Computed values

Crystal & Symmetry & System & experiment & Theory & Remark & Result \\
\hline
stannite SnHgCu2Te4 & - & indium atom occupying a copper lattice site, substitution level 1/8 & - & DFT-LDA & - & calculated E$_{LUMO}$ − E$_{HOMO}$ 0.000 eV \\
CoIr$_{9}$Ti$_{2}$ & P4/mmm, tetragonal & iridium-site ruthenium ($\mathrm{Ru_{Ir}}$) (site 1 of 4), 1 in 36 & - & r2SCAN meta-GGA & not the ground state; doubtful & ΔE$_{sub}$ 0.23 eV \\
HfO$_{8}$Ta$_{2}$Ti & Cm, monoclinic & - & - & AM05 & - & density of states N(E) averaged over approximately E$_{F}$ ± 0.4 eV 0.280 states/eV per atom \\
PdS$_{6}$Ta$_{2}$ & C2/m, monoclinic & - & a = 11.787, b = 3.272, c = 9.971 Å (diffraction, on the paper's own axes) & r2SCAN+D3(BJ) & - & a 11.84 Å; length of lattice vector b 3.275 Å; unit-cell parameter c 9.966 Å \\
CuInO$_{3}$ & R3m, rhombohedral & (11$\bar{2}$0) surface, 6.8 Å film & - & r2SCAN meta-GGA & - & IP 5.97 eV \\
Al$_{2}$CuLaNi & P4/nmm, tetragonal & (100) surface, 4.2 Å film & - & r2SCAN meta-GGA & - & mean distance to the closest neighbouring atom 2.464 Å; vertical distance between the film's topmost and bottommost nuclei 3.085 Å; min. internuclear distance 2.348 Å \\
Fe$_{2}$Ni$_{5}$Pd & I4/mmm, tetragonal & - & - & HSE06 hybrid DFT & doubtful: it includes the strain energy of another functional's geometry & formation enthalpy -0.22 eV/atom \\
Al$_{2}$CdO$_{6}$Sn & R3, rhombohedral & cadmium-site sodium ($\mathrm{Na_{Cd}}$), 1 in 7 & - & GAM & doubtful: the moment doesn't fit the electron count, so bands are partly filled on this k-mesh & total spin moment per cell 0.521 Bohr magnetons; maximum local spin moment 0.027 Bohr magnetons \\
SiTa$_{2}$ & I4/mcm, tetragonal & (100) surface, 15.3 Å film & - & HSE06 hybrid DFT & - & WF 3.81 eV \\
TiZn$_{5}$Zr$_{4}$ & P4/mmm, tetragonal & - & - & r2SCAN+D3(BJ)-ATM & - & formation enthalpy -0.31 eV/atom \\
CN$_{3}$Nb$_{2}$W$_{2}$ & P3m1, trigonal & - & - & M11-L & - & density of states N(E) averaged over approximately E$_{F}$ ± 0.4 eV 0.277 states/eV per atom \\
BGa$_{3}$In$_{4}$P$_{8}$ & P2, monoclinic & neutral oxygen interstitial ($\mathrm{O_{i}}$), 32-atom cell & - & HSE06 hybrid DFT & - & calculated largest gap near E$_{F}$ 1.716 eV; calculated E$_{LUMO}$ − E$_{HOMO}$ 1.716 eV \\